Within AM05, LuYO3 (P3m1) is found to have a V/N of 12.7 A^3/atom. ReMoS4 (P-6m2) was studied in PBE+D3(BJ), where its V/N equals 17.0 A^3/atom. Within PBE+D3, ordered CdS0.5Se0.5 (R-3m) ((0001) plane strained biaxially by +1.6%) is found to have a V/N of 22.0 A^3/atom. Measurements on unstrained TaN (P6/mmm) find a volume of 11.28 Å³/atom (diffraction). Within PBEsol, TaN (I41md) ((001) plane strained biaxially by -1%) is found to have a V/N of 10.5 A^3/atom. In the lab, SiO2 (P41212) shows a volume of 14.27 Å³/atom (296 K, diffraction). Within PBE, α-cristobalite SiO2 (P41212) is found to have a V/N of 15.3 A^3/atom. Within PET-OMat-S (machine-learned potential), PdPt3Ge2Si2 (Pm) (at a pressure of 8 GPa) is found to have a V/N of 15.3 A^3/atom. Experimentally, PdSi (Pnma) at ambient pressure has a volume of 14.65 Å³/atom (diffraction). orthorhombic PdSi (at a pressure of 1.5 GPa) was studied in PBE, where its V/N equals 15.0 A^3/atom. MnCdS2 (P-3m1) was studied in PBE (remark: not the ground state), where its V/N equals 19.3 A^3/atom. When SeO2 (P42/mbc) is measured, the volume is 14.75 Å³/atom (286 K, diffraction). Within PET-OMAD-S (machine-learned potential), SeO2 (P43212) is found to have a V/N of 14.2 A^3/atom. LiAsCr4O8 (I-4m2) ((001) plane strained biaxially by -0.5%) was studied in PBEsol, where its V/N equals 10.4 A^3/atom. In the lab, WCuBa2O6 (I4/m) shows a volume of 13.37 Å³/atom (diffraction). Within PBEsol, WCuBa2O6 (Fm-3m) is found to have a V/N of 13.2 A^3/atom. Within PBE, TiMg7 (P-6m2) ((0001) plane strained biaxially by +1.5%) is found to have a V/N of 22.5 A^3/atom. NbVK2O6 (P4/mmm) (at a pressure of 10 GPa) was studied in PBEsol, where its V/N equals 11.3 A^3/atom. Within r2SCAN, Ta2Nb3C2N3 (Amm2) is found to have a V/N of 11.1 A^3/atom. ZnSnO2 (P4mm) was studied in LDA, where its V/N equals 15.9 A^3/atom. ScYCe2O6 (P3m1) was studied in CHGNet 0.3.0 (machine-learned potential), where its V/N equals 14.0 A^3/atom. Within SevenNet-l3i5 (machine-learned potential), Mg3PdCo8 (P-4m2) is found to have a V/N of 13.3 A^3/atom. Experiment gives NbLaBa2O6 (C2/m) a volume of 16.10 Å³/atom (diffraction). Within PET-OMat-S (machine-learned potential), NbLaBa2O6 (Fm-3m) is found to have a V/N of 16.9 A^3/atom. Ga2TaScAs2 (F222) ((100) plane strained biaxially by +0.5%) was studied in PBEsol, where its V/N equals 16.7 A^3/atom. Within r2SCAN, CuCaP (P63/mmc) (uniaxial [0001] strain of +1.5%) is found to have a V/N of 18.5 A^3/atom. ordered Zr0.5Ti0.5O2 (Pmmn) was studied in PBE, where its V/N equals 10.9 A^3/atom. Within SevenNet-l3i5+D3(BJ) (machine-learned potential), AlIn2P3 (P3m1) is found to have a V/N of 23.6 A^3/atom. Pd2CaAs2 (I4/mmm) was studied in revPBE, where its V/N equals 20.3 A^3/atom. NbCuK2O4 (P-6m2) was studied in MACE-MPA-0 (machine-learned potential), where its V/N equals 16.3 A^3/atom. PrLaCl6 (P-6) was studied in PBEsol, where its V/N equals 25.2 A^3/atom. Within PBEsol, PbCuCaO4 (I4mm) is found to have a V/N of 12.1 A^3/atom. In experiments on W (Im-3m), the volume is 15.85 Å³/atom (298 K, diffraction). bcc W was studied in CHGNet 0.3.0 (machine-learned potential), where its V/N equals 16.2 A^3/atom. ZrSi7C4Ge4 (P3m1) was studied in GFN1-xTB (tight binding), where its V/N equals 16.2 A^3/atom. ordered Hg0.25Cd0.75S0.5Se0.5 (P3m1) was studied in MACE-MPA-0 (machine-learned potential), where its V/N equals 28.4 A^3/atom. InGaTe2 (P-6m2) (+0.8% biaxial strain in the (0001) plane) was studied in PBE+D3(BJ), where its V/N equals 32.8 A^3/atom. Within PET-OMat-S (machine-learned potential), Pt2TaTiSi4 (P2/m) is found to have a V/N of 15.3 A^3/atom. Al4ZnMnTe8 (C2) ((001) plane strained biaxially by +0.5%) was studied in MACE-MPA-0 (machine-learned potential), where its V/N equals 32.2 A^3/atom.